Computed values

M'-yttrium orthotantalate, -2% uniaxial strain parallel to [010] / PET-OMat-S (machine-learned potential) / average volume per atom 12.5 Å3/atom [measured: unstrained YTaO4 (P2/c): volume 12.22 Å³/atom (diffraction)]
KPb2 [Fd-3m] / TPSS / average volume per atom 36.2 Å3/atom [measured: KPb2 (P63/mmc): volume 34.44 Å³/atom (diffraction)]
Pd4GeSi [Pmc21] / PBEsol / average volume per atom 14.4 Å3/atom
InGaNAs [Pmm2], biaxial ε∥ = -3%, (100) plane / PBEsol / average volume per atom 18.2 Å3/atom
Hf2Sn2Se3S5 [Cm] / optB88-vdW / average volume per atom 24.6 Å3/atom
HfTi3Si8 [Amm2] / optB88-vdW / average volume per atom 15.3 Å3/atom
SnSiO4 [I-4] / AM05 (remark: doubtful) / average volume per atom 18.3 Å3/atom
WO3 [Pm-3m], +0.75% biaxial strain in the (110) plane / PBEsol / average volume per atom 13.9 Å3/atom [measured: unstrained WO3 (P21/c): volume 13.24 Å³/atom (diffraction)]
Ni3Cu3Sn2 [Amm2], biaxial ε∥ = +2.4%, (100) plane / LAK / average volume per atom 14.3 Å3/atom
L12 Fe3Ni [Pm-3m] / PBEsol / average volume per atom 10.5 Å3/atom
β-cristobalite SiO2 [I-42d] / non-SCC DFTB (tight binding) / average volume per atom 14.1 Å3/atom [measured: SiO2 (P3221): volume 12.55 Å³/atom (diffraction)]
TlI [P63/mmc] / rev-vdW-DF2 / average volume per atom 53.0 Å3/atom [measured: TlI (Pm-3m): volume 36.99 Å³/atom (diffraction)]
Pb2SiSe4 [P21/c], +1% uniaxial strain along [001] / r2SCAN / average volume per atom 30.0 Å3/atom [measured: unstrained Pb2SiSe4 (P21/c): volume 27.97 Å³/atom (diffraction)]
SnGe [R3m], biaxial ε∥ = +1%, (0001) plane / GFN1-xTB (tight binding) / average volume per atom 28.8 Å3/atom
Ta2NbVO10 [Pm], -2.4% biaxial strain in the (001) plane / PBE / average volume per atom 13.4 Å3/atom
Zn2SSe [P3m1], biaxial ε∥ = +1.5%, (0001) plane / LDA / average volume per atom 20.6 Å3/atom